Computed values

Crystal & Symmetry & System & Method & Volume [Å³/atom] & experiment \\
\hline
Hf2TaVSi4 & Pmm2 & - & r2SCAN & 15.8 & - \\
KLiCdSe2 & C2/m & - & r²SCAN+rVV10 & 27.5 & - \\
AgC2N3 & Pnma & biaxial ε∥ = -1.5%, (001) plane & PBEsol & 15.0 & unstrained AgC2N3 (Pnma): volume 14.53 Å³/atom (diffraction) \\
Rh7Cd & Fm-3m & - & GFN1-xTB (tight binding) & 14.3 & - \\